Calculated properties

1. MgZn3S3Se (Amm2, no. 38): MACE-MPA-0+D3(BJ) (machine-learned potential) formation enthalpy -0.97 eV atom⁻¹
2. Ga3AlO6 (Cm, no. 8): HSE06+D3(BJ)-ATM computed maximum bandgap in the neighbourhood of the Fermi energy 4.558 eV, computed HOMO-LUMO gap 4.558 eV; vs observed: Al0.5Ga1.5O3 (alloy, monoclinic beta, C2/m): band gap = 5.15 eV (film, XPS energy loss onset)
3. Ba2SrHfTi2O9 (Cmmm): DFT-PBE avg. distance from Hf to its 6 NNs 2.079 Å
4. umangite (Cu3Se2), (100) surface, film 6.2 angstroms in thickness: vdW-DF-C09 DOS near E_F (about ±0.2 eV) 0.740 states/eV per atom